Computed values

beta-TeO3, Y-for-Te substitution, 1 in 8 by HSE => computed widest gap near the Fermi level 1.709 eV, computed gap between filled and empty levels 0.128 eV, net spin moment of the cell 3 μB, largest spin moment on one atom 0.353 μB [observed: undoped TeO3 (VF3-type rhombohedral (phase I, beta-TeO3), R-3c): band gap 3.25 eV (powder)]
Au2Ag3, thin (0001)-oriented layer, about 12 Å thick ({111} on the underlying cubic axes), with Li for the outermost Ag by LDA+SOC => density of states within about 0.2 eV of the Fermi level 0.386 states/eV per atom
Au5In (R32, #155), Sn-for-In substitution, 1 in 4 by r²SCAN => lattice constant a 5.063 Å, lattice constant c 14.78 Å, mean distance from the doped site to its 12 nearest neighbours 2.973 Å, change in volume per atom 0.349 %
Sr2Ag4In3Al (P-4m2), neutral In vacancy (4-fold site), 30-atom cell by HSE => density of states within about 0.4 eV of the Fermi level 0.437 states/eV per atom
SrPdZnGe2 (100) surface (I-4m2, #119), 4.3 Å film by r²SCAN => mean distance to the nearest neighbour 2.610 Å, distance between the film's outermost nuclei 3.305 Å, shortest distance between two atoms 2.484 Å
Ti4CuGaN2 (P-6m2) by rMS-RPBEl => density of states within about 0.4 eV of the Fermi level 0.531 states/eV per atom
Sc3In2Se6 (010) surface (C2/m, #12), 5.8 Å film by GGA-PBEsol => surface energy 0.9 J/m²
Ti2PdNi2 (100) surface (P4/mbm, #127), 6.7 Å film by r²SCAN => mean distance to the nearest neighbour 2.447 Å, distance between the film's outermost nuclei 5.241 Å, shortest distance between two atoms 2.347 Å